Computed values

Task: estimate the HISS result for Al$_3$BP$_4$ (Amm2).
Answer: computed energy band gap 2.02 eV

Q: What does DFT-HSE06 give for post-perovskite MgGeO$_3$ ((100) biaxial strain, ε = +1%)?
A: The computed smallest valence-to-conduction band gap at the same k-point is 4.609 eV.
Measurements on unstrained MgGeO3 (Pbca) find an optical gap of 5.68 eV (polycrystal, 295 K, diffuse reflectance).